Computed values

| crystal | space group | system | theory | remark | result | lab value |
|---|---|---|---|---|---|---|
| FeBi$_2$ScO$_6$ | R$\bar{3}$ | - | LDA+U | - | largest on-site spin moment 4.166 μ_B | - |
| Pb$_3$Cr$_3$STe$_5$ | Cm | - | DFT-HSE06 | - | largest on-site spin moment 3.847 μ_B | - |
| ilmenite-type manganese metagermanate | - | -1.5% biaxial strain in the (0001) plane | DFT-PBEsol | - | largest on-site spin moment 4.260 μ_B; energy difference ΔE with respect to the unstrained lattice 5.418 meV atom⁻¹; mean in-plane normal stress in the tension-positive convention -5.462 GPa | unstrained MnGeO3 (R-3): ordered moment = 4.6 μB (for Mn, 4.2 K, time-of-flight neutron powder diffraction) |
| bismuth ferrite (BiFeO$_3$) | P4mm | +3% uniaxial strain along [100] | DSH | - | largest on-site spin moment 4.303 μ_B | unstrained BiFeO3 (R3c): ordered moment = 3.75 μB (for Fe) |
| Ba2LaCr3O8 | P4/mmm | - | DFT-r2SCAN | - | largest on-site spin moment 2.720 μ_B | - |
| CrBaLi$_2$O$_4$ | I$\bar{4}$2m | spins 90° spiral | DFT-HSE06 | - | largest on-site spin moment 1.866 μ_B; ΔE relative to the FM-initialised state 0.678 meV per Cr atom | - |
| CuLaF$_6$ | R$\bar{3}$ | - | DFT-PBEsol | - | largest on-site spin moment 1.085 μ_B | - |
| IrLaSbO$_6$ | P312 | - | HSE12s | - | largest on-site spin moment 0.802 μ_B | - |
| RuCo | P$\bar{3}$m1 | - | DFT-PBEsol | doubtful | largest on-site spin moment 1.470 μ_B | - |
| MnTaSe3 | P21/m | - | HISS | - | largest on-site spin moment 4.264 μ_B | - |
| MnPb$_2$O$_3$ | P$\bar{3}$m1 | - | PBEsol+U | - | largest on-site spin moment 4.200 μ_B | - |
| FeCs$_2$BrF$_6$ | I4/mmm | -2.4% uniaxial strain along [110] | DFT-HSE06 | - | largest on-site spin moment 4.321 μ_B; energy difference ΔE with respect to the unstrained lattice 1.816 meV atom⁻¹; stress along the uniaxial loading direction (positive for tension) -0.993 GPa | - |
| chromium diboride (CrB$_2$) | Cmmm | spins 90° spiral | DFT (LDA) | - | largest on-site spin moment 0.960 μ_B | CrB2 (hexagonal C32 (AlB2-type), P6/mmm): ordered moment = 0.5 μB (single crystal, for Cr, neutron scattering) |
| GaCoLuO$_4$ | Cm | at 12 GPa | DFT-PBEsol | - | largest on-site spin moment 2.240 μ_B | - |
| FeGe$_2$F$_6$ | P$\bar{1}$ | - | vdW-DF-C09 | - | largest on-site spin moment 3.647 μ_B | - |
| tetragonal ErOCl | - | - | DFT (LDA) | - | largest on-site spin moment 2.796 μ_B | - |